Calculated properties

formula & space group & case & method & remark & EA [eV] & experiment \\
\hline
(11$\bar{2}$0) lithium antimonate surface & R$\bar{3}$, rhombohedral & 5.2-Å-thick slab & r2SCAN & - & 4.70 & - \\
(100) GaIn$_2$N$_3$ surface & I$\bar{4}$m2, tetragonal & 6.9-Å-thick slab & PBE & - & 4.72 & - \\
In$_2$SeS & R3m, rhombohedral & freestanding sheet, number of layers: 3 & optB88-vdW & doubtful & 4.92 & - \\
(010) Al$_2$ScInO$_6$ surface & P2$_1$/c, monoclinic & 5.1-Å-thick slab & HSE06 & - & 3.65 & - \\
(10$\bar{1}$0) Al$_5$GaN$_6$ surface & P31m, trigonal & 4.7-Å-thick slab & PBE & - & 3.50 & - \\
MnWO4 & P2/c & (001) surface, 10.0 Å film & PBEsol & - & 4.45 & - \\
BeO & P42/mnm & (001) surface, 6.7 Å film & PBE+D3 & - & 1.60 & BeO (P63mc): electron affinity 1.5 eV \\
orthorhombic GeS & Pnma & sheet, 1 layer & rev-vdW-DF2 & - & 3.53 & GeS (Pnma): electron affinity 4.11 eV (photoemission ionisation energy minus band gap) \\
(010) alpha-lead fluoride surface & - & 7.7-Å-thick slab & PBE & - & 2.39 & - \\
(010) PdLi$_2$O$_2$ surface & Immm, orthorhombic & 7.6-Å-thick slab & PBE & - & 3.17 & - \\
(010) HZO surface & Pc, monoclinic & 10.6-Å-thick slab & RPBE & - & 2.84 & - \\
gallium germanium telluride & - & freestanding sheet & PBE & - & 4.26 & - \\
Ga2O3 & - & (100) film, about 12 Å thick, with In for the outermost Ga & r2SCAN & - & 3.96 & - \\
(0001) magnesium metagermanate ilmenite surface & - & 9.2-Å-thick slab & r2SCAN & - & 1.60 & - \\
(001) ReCsN$_2$F$_2$ surface & C2/c, monoclinic & 12.2-Å-thick slab & PBEsol & - & 3.52 & - \\
(100) SnPbSe$_2$ surface & P4/nmm, tetragonal & 4.3-Å-thick slab & PBE & - & 3.44 & - \\
(110) SnHfS$_4$ surface & Imma, orthorhombic & 7.7-Å-thick slab & PBE & - & 5.27 & - \\
(11$\bar{2}$0) AlSc$_3$N$_4$ surface & R$\bar{3}$m, rhombohedral & 6.2-Å-thick slab & optB88-vdW & - & 2.82 & - \\
10H-lead iodide & P3m1, trigonal & freestanding sheet, number of layers: 3 & rev-vdW-DF2 & - & 4.10 & - \\
germanium selenide & - & freestanding sheet & MS2 & - & 3.32 & - \\
(11$\bar{2}$0) Cd$_2$Mg$_2$Se$_3$Te surface & P3m1, trigonal & 11.0-Å-thick slab & PBE & - & 4.05 & - \\
(001) scheelite-type bismuth arsenate surface & - & 11.9-Å-thick slab & RPBE & - & 4.73 & - \\
(100) AlSc$_5$N$_6$ surface & C2/m, monoclinic & 14.2-Å-thick slab & PW91 & - & 2.97 & - \\
SnSi2Ge3 & P3m1 & (11-20) surface, 8.2 Å film, hydrogen-capped & r2SCAN & - & 3.34 & - \\